Simulation summary

With PBEsol, we obtain for PbTiO$_{3}$ (lead titanium oxide) (Amm2, orthorhombic) a cell volume per atom of 12 A^3/atom. As measured, PbTiO3 (P4mm) has a volume of 12.62 Å³/atom (298 K, diffraction).